DFT results

Compound; Symmetry; System; Method; Cell volume per atom [A^3/atom]; observed
Mg3Zn2O5; R-3m; -1.5% uniaxial strain along [0001]; rigid-ion Morse (force field); 9.3; -
3R-TaS₂; R3m; external pressure of 2 GPa; rev-vdW-DF2; 18.5; TaS2 (Fmm2) at ambient pressure: volume = 35.06 Å³/atom (diffraction)